Simulation summary

According to sX-LDA, a sheet of ZrPtSSe<sub>3</sub> (Pm) (3 layers) has a calculated band gap of 0.48 eV.

As measured, bulk GeP (C2/m) has a band gap of 0.9 eV. At the HISS level, the (110) facet of tetragonal GeP (7.5 Å film) shows a calculated band gap of 0.00 eV.

According to r²SCAN, the (110) surface of Pt4NiAg (P4/mmm) (7.8 Å film) has a calculated band gap of 0.00 eV.

At the HSE level, the (010) facet of AgCuNiSn (Ama2) (8.9 Å film) shows a calculated band gap of 0.00 eV.